Task: estimate the LAK result for rock-salt ZrN in Fm-3m.
Answer: cell volume per atom 12 Å^3/atom
As measured, it has a volume of 11.99 Å³/atom (diffraction).

Task: estimate the PET-OMAD-S (machine-learned potential) result for Al4N3P in P-43m.
Answer: cell volume per atom 13 Å^3/atom

Q: What does PBEsol give for CaMnTe₂O₈ in C2/m, No. 12 (remark: doubtful)?
A: The hole effective mass (harmonic mean over directions) is 0.408 m_e.

Q: What does LDA give for WFe₂Ni in I4/mmm, No. 139?
A: The density of electronic states g(E) within roughly 0.2 eV on either side of the Fermi level is 0.990 states/eV per atom, the mean Fermi speed is 2.966 10⁵ m/s, the spin polarization near EF is -42.74 % and the largest local spin magnetic moment μ_spin is 1.515 Bohr magnetons.